- MnAl2Te4 in Fmm2, -1.6% biaxial strain in the (001) plane: AM05+U maximum local spin moment 4.489 μB
- Mn2Co5Ni in P4/mmm: LAK (remark: doubtful: it includes the strain energy of another functional's geometry) heat of formation 0.29 eV per atom
- PdPb4 in Ccce, +0.5% uniaxial strain along [010]: PBEsol volume 26.9 Å³ per atom
- Sc2BiAlO6 in P-6m2: SevenNet-0 (machine-learned potential) softest optical mode frequency at q = 0 (negative if unstable) -241.0 cm-1
- NbCrN in P4/nmm, -1.5% biaxial strain in the (001) plane: PET-MAD-S 1.6 (machine-learned potential) volume 10.9 Å³ per atom; vs lab value: unstrained NbCrN (P4/nmm): volume 11.36 Å³/atom (diffraction)
- HfSnS4 in P2/m: PBE+D3(BJ) volumetric mass density 5.278 g/cc, average nearest-neighbor distance ⟨dNN⟩ 2.551 angstrom, a-axis lattice constant 5.788 angstrom, cell length b 3.628 angstrom, c lattice constant 6.376 angstrom, β angle of the conventional unit cell 91.57 deg
- omega-phase titanium: PBE volume 17.2 Å³ per atom; vs lab value: Ti (P63/mmc): volume 17.64 Å³/atom (diffraction)
- InScO3 in P3m1, -2.4% biaxial strain in the (11-20) plane: MACE-MPA-0 (machine-learned potential) volume 11.9 Å³ per atom